{"formula": "CaZn₇Ni₈O₁₆", "sg": "R3̄m", "case": "temperature: 300", "xc": "Boltzmann equation in r2SCAN+U", "mean width of the phonons, as a share of their frequency, at 300 K by the Boltzmann equation in r2SCAN+U [%]": 3.81}
{"formula": "LiBeP", "sg": "P4/nmm", "measured": "density = 1.98 g/cm³ (anti-PbFCl type)", "xc": "HSE06", "computed least direct gap [eV]": 2.23, "density [g/cm³]": 2.02, "energy above competing phases [meV/atom]": -131}
{"formula": "CsTl₅Bi₂", "sg": "Immm", "case": "(001) facet", "xc": "RPBE", "remark": "relaxed again to an a axis 7% longer than its try's", "adsorption energy of C by RPBE [eV]": 4.90}
{"formula": "ErCu₄Ag", "sg": "F4̄3m", "case": "V_Cu× center", "xc": "r2SCAN+rVV10", "remark": "4f moments left out", "change of the net moment by a vacancy [μB]": 0.00}
{"formula": "GdNiSb2", "sg": "P4/nmm", "xc": "r²SCAN", "formation energy [eV per atom]": -0.75}
{"formula": "Hg₃TeS₂", "sg": "Cc", "case": "(010) facet", "xc": "the study of adsorption in HSE06+D4 (starting from r2SCAN's structures)", "remark": "at this coverage", "adsorption energy of H by HSE06+D4 [eV]": 0.88}
{"formula": "Sc₂ZrN₃", "sg": "I4/mmm", "case": "(110) facet", "xc": "r²SCAN", "remark": "on (110), with the saddle 0.15 eV below the gas", "barrier to splitting gaseous NH3 in r2SCAN [eV]": 0.00}
{"formula": "NaLiZnTe₂", "sg": "P3m1", "xc": "r2SCAN+rVV10", "bulk modulus [GPa]": 30}
{"formula": "LaPt₂Si₂", "sg": "P4/nmm", "case": "(103) facet", "xc": "r2SCAN+rVV10", "surface energy [J/m²]": 1.56}
{"formula": "Zn₃BeTe₄", "sg": "P4̄3m", "xc": "G₀W₀@r2SCAN (with r2SCAN's spin-orbit coupling added)", "computed least direct gap by G0W0 with spin-orbit coupling [eV]": 2.88, "computed excess of the least direct gap over the band gap by G0W0 with spin-orbit coupling [eV]": 0.00}
{"formula": "Ba₄Ir₂O₉", "sg": "P321", "xc": "r²SCAN", "formation energy [eV per atom]": -2.10}
{"formula": "columbite-type zinc metavanadate", "measured": "ZnV2O6 (C2/m): smallest direct gap = 2.6 eV (powder, diffuse reflectance)", "xc": "HSE06", "computed least direct gap [eV]": 3.52}
{"formula": "L12 Pt₃Cu", "sg": "Pm3̄m", "xc": "r²SCAN", "volume [Å³ per atom]": 14.4}
{"formula": "ScPd₂Sn₂", "sg": "Pmmn", "xc": "r2SCAN+rVV10", "density [g/cm³]": 8.21, "energy above competing phases [meV/atom]": 21, "cohesive energy [eV/atom]": 4.74, "states at Fermi level [per eV per atom]": 0.33}
{"formula": "SmNb₂N₄", "sg": "Pnma", "xc": "r²SCAN", "shear modulus [GPa]": 123, "Young's modulus [GPa]": 312}
{"formula": "LiLaO₂", "sg": "P2₁/c", "xc": "r²SCAN", "density [g/cm³]": 5.64, "energy above competing phases [meV/atom]": 10, "cohesive energy [eV/atom]": 5.83}
{"formula": "ilmenite-type MgGeO3", "sg": "R-3", "xc": "PBE0", "magnetic moment [μB per atom]": 0.00}
{"formula": "Rh5Ga2Ge", "sg": "Pbam", "xc": "r²SCAN", "spin polarisation of the current, negative for the minority spin [%]": 0.00, "lowest plasma frequency of any direction [eV]": 2.09, "highest plasma frequency of any direction [eV]": 3.12, "resistivity times mean free path [10⁻¹⁶ Ω m²]": 23.1, "resistivity times mean free path, along the best axis [10⁻¹⁶ Ω m²]": 16.4, "resistivity times mean free path, along the worst axis [10⁻¹⁶ Ω m²]": 33.1}
{"formula": "Mg₃Ir₂In₂", "sg": "R3̄m", "xc": "r²SCAN", "shear modulus [GPa]": 28, "Young's modulus [GPa]": 77}
{"formula": "Zn₃Al₂S₆", "sg": "R3", "xc": "r²SCAN", "volume [Å³ per atom]": 20.7}
{"formula": "CaYBiSe₄", "sg": "P2/m", "xc": "r2SCAN+rVV10", "binding energy of a hydrogen-like acceptor [meV]": 23.6, "orbital radius of a hydrogen-like acceptor [Å]": 15.9, "binding energy of a hydrogen-like donor [meV]": 35.4, "orbital radius of a hydrogen-like donor [Å]": 10.4, "static permittivity that screens a point charge": 18.7}
{"formula": "TiGeTe₄", "sg": "Cmc2₁", "xc": "HSE06", "computed band gap [eV]": 0.73}
{"formula": "Ru₇B₃", "sg": "P6₃mc", "xc": "r²SCAN", "shear modulus [GPa]": 116, "Young's modulus [GPa]": 310}
{"formula": "MgZrO3", "sg": "R-3", "xc": "HSE06 with spin-orbit coupling where it matters, at 300 K", "density-of-states mass of the electrons in HSE06 [mₑ]": 13.04}
{"formula": "Ni₅GaAl₂", "sg": "I4/mmm", "case": "(100) facet, non-spin-polarized", "xc": "r²SCAN", "work function [eV]": 4.85}
{"formula": "Al₅C₃N", "sg": "P6₃/mmc", "case": "(213̄0) facet", "xc": "r²SCAN", "surface energy [J/m²]": 1.94}
{"formula": "ScZr4N5", "sg": "I4/m", "xc": "r²SCAN", "surface energy of the lowest termination of the easiest face [J/m²]": 1.59, "work function of the lowest termination of the easiest face [eV]": 2.01}
{"formula": "Hg₈Cd₃WTe₈S₄", "sg": "Cm", "xc": "r²SCAN", "density [g/cm³]": 7.10, "energy above competing phases [meV/atom]": 216, "cohesive energy [eV/atom]": 2.06, "states at Fermi level [per eV per atom]": 0.16}
{"formula": "Ti3N2", "sg": "R-3c", "xc": "RPBE", "adsorption energy of O by RPBE [eV]": -2.567}
{"formula": "OsMo₁₇N₃₆", "sg": "Cm", "xc": "r²SCAN", "magnetic moment [μB per atom]": 0.00}
{"formula": "Tl2Pt5S6", "sg": "P21/c", "xc": "HSE06", "computed band gap [eV]": 1.64}
{"formula": "Ba₃IrIn", "sg": "P2₁/c", "xc": "r²SCAN", "shear modulus [GPa]": 8, "Young's modulus [GPa]": 19}